DFT results

r²SCAN gives Ga2VZr3C2 in P-3m1, No. 164 a density of states within about 0.4 eV of the Fermi level of 0.441 states/eV per atom.

GGA-PBEsol gives SnCdPb2S4 in R3m, No. 160 a formation energy of -0.51 eV/atom.

HSE06 predicts that ScBN2 in R3m, No. 160 has a theoretical smallest direct gap of 3.966 eV and a hole mass (harmonic mean over directions) of 0.689 m_e.

MACE-MPA-0 (machine-learned potential) gives PdTa4 in I4/m, No. 87 a lowest optical phonon at the zone centre (negative if imaginary) of 94.99 cm⁻¹.

CHGNet 0.3.0 (machine-learned potential) gives Cd5S3SeTe in R3m, No. 160 (remark: doubtful: this method may have relaxed the cell to another structure than the given one) a volume of 26.7 Å³/atom.

rev-vdW-DF2 predicts that a 2D slab of As2Sb2STe5 has a theoretical band gap of 0.40 eV.

GGA-PBEsol gives NaK2NF6 in Fm-3m, No. 225 a shear modulus (Hill average) of 30.38 GPa, a Young's modulus (Hill average) of 77.13 GPa, an elastic constant C44 of 24.12 GPa, a transverse speed of sound in a polycrystal of 3.191 km/s and an elastic Debye temperature of 452.5 K.

GGA-PBEsol gives BaAgNaSe2 in Cmme (on the lattice of BaAgCuSe2) an electron effective mass of 0.16 m_e.

Measurements on Hf (P63/mmc) find a volume of 22.35 Å³/atom (diffraction). r²SCAN gives Hf in R-3m, No. 166 a volume of 22.3 Å³/atom.

PET-OMat-S (machine-learned potential) predicts that Al8Ru2Ni3Rh3 in P4mm, No. 99 has an elastic Debye temperature of 512.9 K.

r²SCAN gives Al5Ni4Rh in P3m1, No. 156 (at 2 GPa) a theoretical band gap of 0.00 eV.

GGA-PBEsol predicts that GaIn6Sb7 in R3, No. 146 (remark: without LO-TO splitting) has a highest zone-center phonon of 197 cm-1.